Calculated properties

## PtN₂ (platinum pernitride) in Pa3̄, uniaxial strain ε = +1% along [001]
DFT-r2SCAN results
volume: 9.4 Å³ per atom

## MgZn₂O₃ in P3m1
DFT-r2SCAN results
volume: 11.8 Å³ per atom

## ScMnPb in P4/nmm
SevenNet-l3i5 (machine-learned potential) results
volume: 20.2 Å³ per atom

## MgCdZnHgSe₄ in Pmm2
AM05 results
volume: 26.6 Å³ per atom

## Ba₃CaSe₄ in P4/mmm
DFT-PBEsol results
volume: 33.0 Å³ per atom

## HfZr₄C₄P in I4/mmm
N12 results
volume: 13.4 Å³ per atom

## Sc₅Pt₄Sn in P4/mmm, uniaxial strain ε = +2.4% along [100]
DFT-PBEsol results
remark: doubtful: the k-mesh, or the interpolation on it, may be too coarse
volume: 18.3 Å³ per atom

## NiAl3 in Pmmm, +1.6% biaxial strain in the (001) plane
PET-OMAD-S (machine-learned potential) results
volume: 14.0 Å³ per atom

## Cu₃AgPb₂Te₆ in P1, uniaxial strain ε = +3% along [001]
DFT-PBEsol results
volume: 30.2 Å³ per atom

## MnFe6 in C2/m, +1% uniaxial strain along [010]
MACE-MPA-0 (machine-learned potential) results
remark: not the ground state
volume: 10.9 Å³ per atom

## HfMoN₂ in P6̄m2, biaxial ε_∥ = -1.5%, (101̄0) plane
DFT-r2SCAN results
volume: 10.9 Å³ per atom

## CrFe2ZnN in P4/mmm
SevenNet-0 (machine-learned potential) results
volume: 10.8 Å³ per atom

## C₅H₅ClIN in P2₁/m, uniaxial strain ε = -0.75% along [001]
r2SCAN+D3(BJ) results
volume: 13.9 Å³ per atom
measured: unstrained C5H5ClIN (P21/m): volume 14.63 Å³/atom (295 K, diffraction)

## Rb₂Cd₂PAs in P3m1
DFT-PBEsol results
volume: 33.4 Å³ per atom

## MgZnO2 in Cm, -0.8% biaxial strain in the (001) plane
rigid-ion Morse (force field) results
volume: 11.8 Å³ per atom

## Zr₄N₃ in R3m, biaxial ε_∥ = +0.8%, (0001) plane
DFT-r2SCAN results
volume: 14.0 Å³ per atom